Q: What does DFT-HSE06 give for GdBiFe2O6 (P21/m)?
A: The computed minimum direct energy gap is 3.26 eV and the computed E_gap with SO coupling is 3.14 eV.
Experimentally, GdBiFe2O6 (alloy, Pnma) has a band gap of 1.8 eV (UV-vis absorption).

Q: What does DFT-HSE06 give for Al1 Re1 Si1 (No. 107)?
A: The computed minimum direct energy gap is 1.40 eV.